{"formula": "strontium calcium titanium nitride SrCaTi₂N₄", "sg": "P4mm, no. 99", "xc": "DFT (r2SCAN)", "remark": "without LO-TO splitting", "highest Γ-point phonon frequency [cm^-1]": 836}
{"formula": "Ti5Cu3", "sg": "P4/mmm", "xc": "hybrid DFT (HSE06)", "density of states N(E) averaged over approximately E_F ± 0.2 eV [states/eV per atom]": 0.509}
{"formula": "cesium rubidium bromide CsRbBr₂", "sg": "P4/mmm, no. 123", "xc": "DFT (r2SCAN)", "atomic volume [Å³/atom]": 38}
{"formula": "TaFePtPd", "sg": "I-4m2", "case": "+2% biaxial strain in the (001) plane, other dimensions held", "xc": "HSEsol", "computed bandgap energy [eV]": 0.0}
{"formula": "W-Mo-Pt compound WMoPt₂", "sg": "P4/mmm, no. 123", "case": "in the WMoRh₂ lattice", "xc": "DFT (r2SCAN)", "remark": "without LO-TO splitting", "highest Γ-point phonon frequency [cm^-1]": 246}
{"formula": "Ca-Y-Zn compound CaYZn₂", "sg": "Fm-3m, no. 225", "xc": "SevenNet-l3i5 (machine-learned potential)", "atomic volume [Å³/atom]": 24}
{"formula": "W2Se3Te", "sg": "Cm", "xc": "HSE06+D3(BJ)", "computed bandgap energy [eV]": 1.2}
{"formula": "Cd2Hg2SeTe3", "sg": "R3m", "xc": "DFT (r2SCAN)", "remark": "without LO-TO splitting", "highest Γ-point phonon frequency [cm^-1]": 179}
{"formula": "In5GaP4Sb2", "sg": "C222", "case": "+1% uniaxial strain along [010]", "xc": "DFT (r2SCAN)", "elastic strain energy [meV per atom]": 0.481, "axial stress under uniaxial loading (tensile positive) [GPa]": 0.565}
{"formula": "Ag5InF8", "sg": "C2/m", "xc": "DFT (r2SCAN)", "remark": "without LO-TO splitting", "highest Γ-point phonon frequency [cm^-1]": 463}
{"formula": "H2HgF4", "sg": "C2/m", "case": "at 3 GPa", "xc": "PBE0", "computed bandgap energy [eV]": 5.0}
{"formula": "ilmenite nickel titanate", "case": "+1.5% [1-100] uniaxial strain", "xc": "DFT (r2SCAN)", "remark": "not the ground state", "magnetic moment [μB/atom]": 0.4, "expt.": "unstrained NiTiO3 (R-3): saturation moment per atom 0.446 μB (in a saturating field, 1.5 K, pulsed-field magnetisation)"}